First-principles data

## δ-ferrous selenide
GGA-PBE results
mean atomic volume: 16 Å3/atom
measured: volume 17.02 Å³/atom (diffraction)